Simulation summary

We ran DFT-r2SCAN on NiPtCu6 (Fm-3m) and found that its bulk modulus B is 184 GPa. We ran r²SCAN+D3(BJ) on ordered AlTe0.5Se0.25S0.25 (P3m1) and found that its hole conductivity effective mass (directional harmonic mean) is 0.414 m_0. We ran vdW-DF-cx on ordered Hf0.5Zr0.5Se1.5Te1.5 (Pm) and found that its N(E) within ~0.2 eV of EF is 0.236 states/eV per atom. When ordered FeGe1.5Si0.5 (Fmm2) is calculated with PET-OMat-S (machine-learned potential), the G_VRH is 76.95 GPa and the Young's modulus (Voigt–Reuss–Hill average) is 192.3 GPa. We ran DFT-PBEsol on In2Ge2O7 (Fd-3m) and found that its hole conductivity effective mass (directional harmonic mean) is 1.817 m_0. We ran DFT-PBE on PbTi2SnO6 (Fm-3m) and found that its calculated direct gap Eg,dir is 1.323 eV. We ran DFT-PBEsol on LaAgO2 (R-3m) (on the lattice of LuAgO2) and found that its hole conductivity effective mass (directional harmonic mean) is 0.563 m_0. We ran PBE+D4 on AgBiCl4 (C2/m) and found that its electron effective mass m* is 0.76 m_0. We ran DFT-r2SCAN on diamond-cubic Ge (Fd-3m) and found that its bulk modulus B is 72 GPa. Measurements on it find a bulk modulus of 75 GPa (diamond, 300 K). We ran DFT-PBEsol on Pb2ZrNbO6 (P4/mmm) and found that its mean atomic volume is 13.7 Å3/atom. We ran DFT (LDA) on rocksalt HfN and found that its N(E) within ~0.2 eV of EF is 0.293 states/eV per atom, its avg. Fermi velocity vF is 11.27 10⁵ m/s, its G_VRH is 177.8 GPa, its Young's modulus (Voigt–Reuss–Hill average) is 447.9 GPa, its second-order elastic constant C11 is 691.8 GPa and its second-order elastic constant C12 is 119.7 GPa. In the lab, it shows a shear modulus of 202 GPa (cubic), a Young's modulus of 464 GPa (NaCl type), a C11 of 679 GPa (295 K, neutron scattering) and a C12 of 119 GPa (rock salt). When Ba2BiTaS6 (Fm-3m) is calculated with HSE06@PBE, the calculated direct gap Eg,dir is 2.185 eV. When CrFeB8 (P2/m) (-3% uniaxial strain along [100]) is calculated with DFT-PBEsol, the a-axis length is 4.438 Å, the lattice parameter b is 2.946 Å, the cell parameter along the c axis is 5.358 Å, the ρ_calc is 4.606 g cm⁻³, the mean nearest-neighbour distance is 1.770 Å and the minimum first-shell coordination distance d_min of Cr is 2.009 Å. When an isolated sheet of TiS2 (on the lattice of VS2) is calculated with DFT-HSE06, the calculated Eg is 0.00 eV. When vacancy-ordered double perovskite Cs2TeI6 is calculated with MACE-MPA-0+D3(BJ) (machine-learned potential), the longitudinal acoustic velocity (polycrystalline average) is 2.111 km s⁻¹, the polycrystalline transverse sound velocity is 1.132 km s⁻¹ and the Debye temperature from elastic wave velocities is 105.6 K. We ran SevenNet-0 (machine-learned potential) on SnS2 (Fd-3m) and found that its mean atomic volume is 24.5 Å3/atom.